DFT results

* NbPd2Al (P4/mmm), at 4 GPa: HSE06 calculated electronic band gap 0.00 eV
* Zr5SiN8 (R-3m): GLLB-SC effective mass of electrons 0.44 mₑ
* ditantalum boride (Ta2B) (R3m): r2SCAN atomic volume 14.0 Å³/atom; vs measured: Ta2B (I4/mcm): volume 13.56 Å³/atom (diffraction)
* Zr8ZnCdGa2 (P422): r2SCAN formation enthalpy -0.30 eV per atom
* AlNi2Cu3 (P6/mmm): PET-OMat-S (machine-learned potential) lowest optical phonon frequency at Γ (imaginary shown as negative) -98.93 1/cm
* beta-cristobalite silica (I-42d), +0.8% biaxial strain in the (001) plane: HSE06 calculated electronic band gap 7.54 eV; vs measured: unstrained SiO2 (phase not stated): band gap 8.6 eV (bulk)
* Ga2AlNP2 (I-4m2), +3% uniaxial strain along [001], other dimensions held: revPBE0 calculated lowest direct bandgap 2.023 eV
* BaSrSi8O18 (P312): rigid-ion Morse (force field) bulk modulus B 123 GPa
* KRbCdFCl3 (Imm2): PBEsol atomic volume 26.3 Å³/atom
* TiAuZnGa (Pmmm): HSE06 bulk modulus B 128 GPa
* Ti4CoPd (Cmmm): OFR2 density of states N(E) averaged over approximately EF ± 0.2 eV 0.750 states/eV per atom
* Na2MgZnB2N4 (C222): PET-OMat-S (machine-learned potential) largest normal-mode wavenumber at the simulation cell's Brillouin-zone center 1687 1/cm
* Ge4C (R3m): HSE06 density of states N(E) averaged over approximately EF ± 0.2 eV 0.061 states/eV per atom
* CoAu2AgIn (P3m1): PBEsol (remark: without LO-TO splitting) maximum zone-center phonon frequency (no LO-TO splitting) 217 1/cm
* Ag4Cu2Ga (I4/mmm): LDA density of states N(E) averaged over approximately EF ± 0.2 eV 0.282 states/eV per atom
* NbAl4 (R-3m): r2SCAN density 3.992 g/cm3, mean nearest-neighbour (NN) spacing 2.781 Å, a 2.947 Å, lattice constant c 33.33 Å, mean distance d_avg of the 12 nearest atoms from the Nb site 2.888 Å